## KYNi₂Te₄ (No. 99)
r2SCAN+rVV10 results
volume per atom: 25.1 Å³ per atom

## La2RuIn (P4/mmm)
PBE results
volume per atom: 27.0 Å³ per atom

## cubic lithium zinc antimonide
HSE06 results
volume per atom: 21.5 Å³ per atom

## Y₃S₂ (No. 164)
r2SCAN results
volume per atom: 24.1 Å³ per atom

## LaMg₂I₇ (No. 11)
HSE06+D3 results
volume per atom: 35.0 Å³ per atom

## Bi4SI2 (C2/m)
r2SCAN+D4 results
volume per atom: 36.7 Å³ per atom

## PdTeBr (P42/mmc)
r2SCAN+rVV10 results
volume per atom: 26.6 Å³ per atom

## zinc-blende gallium arsenide (No. 216)
r2SCAN results
volume per atom: 22.7 Å³ per atom
measured: volume = 22.59 Å³/atom (diffraction)

## IrBe₂B₂ (No. 129)
r2SCAN results
volume per atom: 8.9 Å³ per atom

## ScAlCl6 (R3)
r2SCAN+rVV10 results
volume per atom: 23.8 Å³ per atom

## AgFeSe2 (P-4m2)
r2SCAN results
volume per atom: 24.0 Å³ per atom

## Na₂(NO₃)Cl (No. 13)
r2SCAN+rVV10 results
volume per atom: 14.9 Å³ per atom

## PbHgSeS (No. 156)
HSE06+D3 results
volume per atom: 27.2 Å³ per atom

## Ba₆Rh₂As (No. 162)
r2SCAN results
volume per atom: 48.3 Å³ per atom

## NdLuO2Br2 (P4/nmm)
r2SCAN results
volume per atom: 21.5 Å³ per atom

## BaH2 (P63/mmc)
r2SCAN+rVV10 results
volume per atom: 16.7 Å³ per atom
measured: BaH2 (Pnma): volume = 18.54 Å³/atom (diffraction)

## ScRu₂Sb (No. 225)
r2SCAN results
volume per atom: 16.0 Å³ per atom

## alpha-magnesium silver antimonide
r2SCAN results
volume per atom: 22.4 Å³ per atom
measured: volume = 22.27 Å³/atom (diffraction)

## B2O3 (P41212)
r2SCAN+rVV10 results
volume per atom: 10.4 Å³ per atom
measured: B2O3 (P3121): volume = 9.05 Å³/atom (diffraction)

## K2NbO3(OH) (Pc)
PBE0 results
volume per atom: 14.1 Å³ per atom

## Mg₂AgZn₃ (No. 194)
r2SCAN results
volume per atom: 16.6 Å³ per atom

## Ac₂Rh₃Zn (No. 166)
r2SCAN results
volume per atom: 20.2 Å³ per atom

## MgPdCuBe (No. 129)
PBEsol results
volume per atom: 12.7 Å³ per atom

## K₄PtH₆ (No. 166)
r2SCAN results
volume per atom: 25.9 Å³ per atom